DFT results

In experiments on HfO2 (phase not stated), the smallest direct gap is 5.9 eV. Within PBE, rutile HfO$_2$ [No. 136] is found to have a calculated minimum direct band gap of 3.928 eV.
Within SCAN, a 2D sheet of InGaSSe is found to have a calculated minimum direct band gap of 2.259 eV.
Within HSE06@PBE, a sheet of MoSeTe (+2% biaxial strain in its plane) is found to have a calculated minimum direct band gap of 1.652 eV.
Hf3Zr2O10 [I4/mmm] (+3% biaxial strain in the (001) plane) was studied in PBEsol, where its calculated minimum direct band gap equals 3.002 eV.
When CdGa2O4 (Fd-3m) is measured, the band gap is 3.5 eV (powder, diffuse reflectance). spinel CdGa$_2$O$_4$ was studied in PBE, where its calculated minimum direct band gap equals 1.884 eV.
When unstrained Sr2SnO4 (Cmce) is measured, the optical gap is 4.6 eV (roughly, at an unstated temperature, by optical absorption). Ruddlesden-Popper Sr$_2$SnO$_4$ [No. 139] (-1% (001) biaxial strain) was studied in HSE06@PBE, where its calculated minimum direct band gap equals 4.966 eV.
Within HSE06, Ba2ZrTiO6 [Fm-3m] is found to have a calculated minimum direct band gap of 3.820 eV.
WMo$_3$S$_4$Se$_4$ [No. 156] (-1.2% (0001) biaxial strain) was studied in PBE+D3(BJ), where its calculated minimum direct band gap equals 1.481 eV.
Within r2SCAN+rVV10, GeBi$_3$SbTe$_7$ [No. 156] (biaxially strained by +2.4% in the (0001) plane, cell otherwise fixed) is found to have a calculated minimum direct band gap of 0.658 eV.
Within GW (G₀W₀@PBE), YAl$_3$N$_4$ [No. 221] is found to have a calculated minimum direct band gap of 2.601 eV.
AlBNAs [R3m] was studied in HSE06@PBE, where its calculated minimum direct band gap equals 1.400 eV.
Experiment gives Cs4PbCl6 (R-3c) an optical gap of 4.32 eV (polycrystal, optical absorption). Cs4PbCl6 [R-3c] was studied in PBEsol, where its calculated minimum direct band gap equals 4.289 eV.
Sc2GaN3 [Immm] (+1.2% uniaxial strain along [100]) was studied in PBE, where its calculated minimum direct band gap equals 1.752 eV.
Experimentally, unstrained NiPS3 (monoclinic layered, C2/m) has a band gap of 1.8 eV (single crystal, spectroscopic ellipsometry). NiPS3 [C2/m] (+1% biaxial strain in the (001) plane) was studied in vdW-DF-cx, where its calculated minimum direct band gap equals 0.598 eV.
Within GW (G₀W₀@PBE), marcasite-type FeSe$_2$ is found to have a calculated minimum direct band gap of 0.878 eV.
Within PBE, Cs$_2$Pt [No. 194] is found to have a calculated minimum direct band gap of 1.713 eV.
Within r2SCAN+D3(BJ), WSeTe [No. 187] (+1.5% (0001) biaxial strain) is found to have a calculated minimum direct band gap of 0.434 eV.
ScAsSe$_2$Te [No. 160] was studied in B3LYP, where its calculated minimum direct band gap equals 1.000 eV.
As measured, ZnSnO3 (R-3) has an optical gap of 3.7 eV (at an unstated temperature, by optical absorption). Within PBE0@PBE, ZnSnO3 [C2/m] is found to have a calculated minimum direct band gap of 3.091 eV.
Within PBEsol, a sheet of CdGeCl6 is found to have a calculated minimum direct band gap of 2.719 eV.
GeZrO3 [Pm-3m] was studied in PBE, where its calculated minimum direct band gap equals 1.835 eV.
Cs4TiSnCl12 [P4/mmm] (at 2 GPa) was studied in HSEsol, where its calculated minimum direct band gap equals 3.617 eV.
In the lab, GaAs (cubic, F-43m) shows a band gap of 1.4 eV (298 K). wurtzite GaAs [P63mc] was studied in GW (G₀W₀@LDA), where its calculated minimum direct band gap equals 0.957 eV.
As measured, unstrained SiO2 (P42/mnm) has an optical gap of 8.75 eV (single crystal, 290 K, optical absorption threshold). Within rSCAN, rutile-type SiO$_2$ (-1.2% uniaxial deformation along [110]) is found to have a calculated minimum direct band gap of 6.139 eV.